Crystal & Space group & Case & observed & Functional & Remark & Result \\
\hline
(100)-oriented Ir$_{2}$Rh surface & I4/mmm, tetragonal & film 4.0 angstroms in thickness & - & EV93 & doubtful & N(E) within ~0.2 eV of E$_{F}$ 1.870 states/eV per atom \\
Sc2RuSn & - & (110) film, about 9 Å thick (on the ordered crystal's own axes), with Ni for the outermost Ru & - & r2SCAN meta-GGA & - & computed band gap E$_{g}$ 0.00 eV \\
BaGa$_{3}$Al$_{4}$ & P4/mmm, tetragonal & La$_{Ba}$, 1 of 4 replaced & - & DFT-LDA & - & N(E) within ~0.4 eV of E$_{F}$ 0.308 states/eV per atom \\
LiNbO3-type zinc metagermanate & R3c, rhombohedral & Rh$_{Ge}$, 1 of 8 replaced & - & HSE06 hybrid DFT & - & computed gap between the highest occupied and lowest unoccupied levels 1.686 eV; total magnetic moment per cell 1 μB; largest atomic spin magnetic moment 0.620 μB \\
chalcopyrite CuBS$_{2}$ & - & Pb$_{Cu}$, 1 of 8 replaced & - & HSE06 hybrid DFT & doubtful: it includes the strain energy of another functional's geometry & ΔE$_{sub}$ 4.96 eV \\
SbSeCl & P2$_{1}$/m, monoclinic & - & - & DFT-LDA & - & computed width of the largest electronic gap close to E$_{F}$ 0.640 eV; computed gap between the highest occupied and lowest unoccupied levels 0.640 eV \\
Bi$_{5}$SbSe$_{2}$Te$_{7}$ & P1, triclinic & P$_{Se}$ (next to 6 Bi), 1 of 4 replaced & - & DFT-LDA & doubtful: it includes the strain energy of another functional's geometry & ΔE$_{sub}$ 1.49 eV \\
(100)-oriented Pt$_{7}$Ga$_{2}$Sn surface & I4/mmm, tetragonal & film 6.1 angstroms in thickness & - & r2SCAN meta-GGA & - & mean nearest-neighbour (NN) spacing 2.560 Å; slab thickness d between the centres of the outermost atoms 4.361 Å; shortest interatomic distance 2.471 Å \\
Sc$_{4}$Rh$_{2}$Ga & R$\bar{3}$m, rhombohedral & Zn$_{Ga}$, 1 of 4 replaced & - & HSE06 hybrid DFT & - & ΔE$_{sub}$ 0.72 eV \\
ScPdGa & - & thin film exposing the (001) face, ~8 Å thick, outermost Ga replaced by In & - & DFT-LDA & - & work function 4.65 eV \\
(11$\bar{2}$0)-oriented CsHgBiF$_{6}$ surface & P312, trigonal & film 9.4 angstroms in thickness & - & HSE12+SOC & - & computed smallest valence-to-conduction band gap at the same k-point 4.901 eV \\
trimanganese dinitride & R$\bar{3}$c, rhombohedral & - & Mn3N2 (I4/mmm): ordered moment = 3.4 μB (for Mn, 11 K, neutron powder diffraction) & PBEsol+SOC & - & N(E) within ~0.2 eV of E$_{F}$ 0.944 states/eV per atom; largest atomic spin magnetic moment 2.012 μB; maximum absolute site-resolved orbital moment m$_{orb}$ 0.002 μB \\
TaMoRhCo & Fmmm & - & - & r2SCAN meta-GGA & - & compression modulus 263 GPa \\
Si$_{6}$C$_{5}$Ge & C222, orthorhombic & B$_{C}$ (site 3 of 3), 1 of 20 replaced & - & PET-OMat-S (machine-learned potential) & - & ΔE$_{sub}$ 0.43 eV \\
TiNb$_{2}$Si$_{5}$Ge & C2, monoclinic & - & - & DFT (PBEsol) & - & N(E) within ~0.4 eV of E$_{F}$ 0.295 states/eV per atom; Voigt–Reuss–Hill shear modulus 137.5 GPa; E$_{Hill}$ 325.7 GPa; ω$_{max}$(Γ) of the simulation cell 392.6 cm⁻¹; formation energy referenced to the C222 phases of TiNb$_{2}$Ge$_{6}$ and TiNb$_{2}$Si$_{6}$ 9.163 meV/atom; VRH Poisson's ratio 0.184 \\
(100)-oriented In$_{2}$TeS$_{4}$ surface & I4/m, tetragonal & film 10.9 angstroms in thickness & - & DFT (PBEsol) & - & γ$_{surf}$ 0.28 J/m2 \\
(10$\bar{1}$0)-oriented Ti$_{3}$MoRh$_{2}$ surface & P$\bar{3}$m1, trigonal & film 11.3 angstroms in thickness & - & PET-OMat-S (machine-learned potential) & - & γ$_{surf}$ 2.34 J/m2 \\
Lu$_{2}$In$_{4}$C$_{3}$At$_{6}$ & C2/m, monoclinic & - & - & r2SCAN+D3(BJ) & - & mean interatomic distance between lutetium and its 3 nearest neighbouring atoms 2.485 Å; mean interatomic distance between indium and its 3 nearest neighbouring atoms 2.513 Å \\
In$_{3}$Te$_{4}$ & R$\bar{3}$m, rhombohedral & Bi$_{In}$ (site 1 of 2), 1 of 12 replaced & - & rVV10 & - & N(E) within ~0.4 eV of E$_{F}$ 0.349 states/eV per atom \\
Mg5Ag4Cu & P4/mmm & Zn substituting for Ag (8-fold site), 1 in 16 & - & r2SCAN meta-GGA & - & N(E) within ~0.4 eV of E$_{F}$ 0.258 states/eV per atom \\
Au$_{4}$ZnHgGe$_{2}$S$_{8}$ & Pm, monoclinic & - & - & PET-OMAD-S (machine-learned potential) & - & atomic volume 21.4 Å3/atom \\
Mg4ZnIn5 & P-1 & - & - & DFT (PBEsol) & doubtful & N(E) within ~0.2 eV of E$_{F}$ 0.367 states/eV per atom \\
In2GaAl3N6 & Pm & - & - & HSE06 hybrid DFT & - & computed width of the largest electronic gap close to E$_{F}$ 2.594 eV; computed gap between the highest occupied and lowest unoccupied levels 2.594 eV \\
Ti2SnPtS8 & P3m1 & neutral Ti vacancy (site 1 of 2), 36-atom cell, from the pure elements & - & r2SCAN+rVV10 & - & energy of formation 8.47 eV \\